Simulation summary

Crystal, Symmetry, Case, Functional, Remark, Result, expt.
Nb3W, #223, -, DFT-HSE06, -, frequency of the lowest Γ-point optical mode (negative values denote imaginary frequencies) 86.84 1/cm, -
CuLaY2, #123, -, DFT-PBEsol, -, frequency of the lowest Γ-point optical mode (negative values denote imaginary frequencies) 76.84 1/cm, -
CuMgSe4Zn2, #121, -, DFT-r2SCAN, -, frequency of the lowest Γ-point optical mode (negative values denote imaginary frequencies) 73.51 1/cm, -
Br6Cu2Th, #162, -, MACE-MPA-0+D3(BJ) (machine-learned potential), -, frequency of the lowest Γ-point optical mode (negative values denote imaginary frequencies) -40.13 1/cm, -
blue gold (AuIn2), -, "+1.5% strain along [110], no Poisson relaxation", optB88-vdW, -, frequency of the lowest Γ-point optical mode (negative values denote imaginary frequencies) 103.1 1/cm, -
Co5In, #189, -, DFT-PBEsol, -, frequency of the lowest Γ-point optical mode (negative values denote imaginary frequencies) 129.6 1/cm, -
Ni4W, #166, in the WPd4 lattice, DFT-r2SCAN, -, frequency of the lowest Γ-point optical mode (negative values denote imaginary frequencies) 42.86 1/cm, -
Cl6Cs2Ti, #164, -, DFT-PBEsol, -, frequency of the lowest Γ-point optical mode (negative values denote imaginary frequencies) 42.13 1/cm; average high-frequency dielectric constant 3.511; directionally averaged long-wavelength refractive index 1.874; refractive index difference ne − no -0.017, -
AlCs2F6Na, #225, -, DFT-HSE06, -, frequency of the lowest Γ-point optical mode (negative values denote imaginary frequencies) 81.64 1/cm, -
ZrRh2Cu, P4/mmm, -, DFT-r2SCAN, -, frequency of the lowest Γ-point optical mode (negative values denote imaginary frequencies) 140.5 1/cm, -
ordered Hf0.5Ti0.5O2, #109, uniaxial strain ε = +3.6% along [001], DFT-HSE06, -, frequency of the lowest Γ-point optical mode (negative values denote imaginary frequencies) -85.11 1/cm, -
CsKSe, #12, in the CsTlSe lattice, DFT-PBEsol, -, frequency of the lowest Γ-point optical mode (negative values denote imaginary frequencies) 21.89 1/cm; average high-frequency dielectric constant 3.980; directionally averaged long-wavelength refractive index 1.995, -
Ti3W5, #115, -, DFT-PBEsol, -, "frequency of the lowest Γ-point optical mode (negative values denote imaginary frequencies) 82.80 1/cm; ρab (phonon-limited, 300 K) 77.53 μΩ·cm; phonon-limited electrical resistivity ρc at 300 K 114.3 μΩ·cm; electron-phonon coupling strength λ 0.826; mean free path of electrons at 300 K 1.782 nm", -
WNi2, Immm, -1% biaxial strain in the (001) plane, SevenNet-0 (machine-learned potential), -, frequency of the lowest Γ-point optical mode (negative values denote imaginary frequencies) 139.6 1/cm, -
AgAuZr2, #65, -, DFT-HSE06, doubtful: it relaxed to a cell whose proportions differ from the given one's by over 8%, frequency of the lowest Γ-point optical mode (negative values denote imaginary frequencies) 80.10 1/cm, -
8H-SiC, P63mc, at 6 GPa, DFT-r2SCAN, -, frequency of the lowest Γ-point optical mode (negative values denote imaginary frequencies) 115.3 1/cm; average high-frequency dielectric constant 6.532; directionally averaged long-wavelength refractive index 2.556; refractive index difference ne − no 0.031, "SiC (3C, F-43m) at ambient pressure: electronic permittivity = 6.52; SiC (8-layer polytype, P63mc): size of the birefringence = 0.0377 (doped, at 584 nm, interference fringes in a prism); SiC (α, P63mc) at ambient pressure: refractive index = 2.55"
In7Sn2, P-31m, +1.6% biaxial strain in the (11-20) plane, DFT-r2SCAN, -, frequency of the lowest Γ-point optical mode (negative values denote imaginary frequencies) 25.43 1/cm, -
O2Pb, #12, uniaxial strain ε = +2% along [010], PET-OMat-S (machine-learned potential), -, frequency of the lowest Γ-point optical mode (negative values denote imaginary frequencies) 71.71 1/cm, -
AgAl2CuO4, #187, -1.2% (0001) biaxial strain, DFT-PBEsol, -, frequency of the lowest Γ-point optical mode (negative values denote imaginary frequencies) 64.26 1/cm; average high-frequency dielectric constant 5.918; directionally averaged long-wavelength refractive index 2.433; refractive index difference ne − no -0.254, -
CaPd3Si6Sr2, #12, -, SevenNet-0 (machine-learned potential), -, frequency of the lowest Γ-point optical mode (negative values denote imaginary frequencies) 39.09 1/cm, -
NTaW, #129, -, DFT-PBEsol, -, "frequency of the lowest Γ-point optical mode (negative values denote imaginary frequencies) 110.9 1/cm; ρab (phonon-limited, 300 K) 9.003 μΩ·cm; phonon-limited electrical resistivity ρc at 300 K 43.68 μΩ·cm; electron-phonon coupling strength λ 0.407; mean free path of electrons at 300 K 15.96 nm", -
Co3IrSi4, #146, -, DFT-PBEsol, -, frequency of the lowest Γ-point optical mode (negative values denote imaginary frequencies) 148.0 1/cm, -
Bi2GeTe4, #166, "-1.5% strain along [0001], no Poisson relaxation", rVV10, -, frequency of the lowest Γ-point optical mode (negative values denote imaginary frequencies) 14.42 1/cm, -
Ag2BeSe4Ti, #82, at p = 2 GPa, CAM-B3LYP, -, frequency of the lowest Γ-point optical mode (negative values denote imaginary frequencies) 37.98 1/cm, -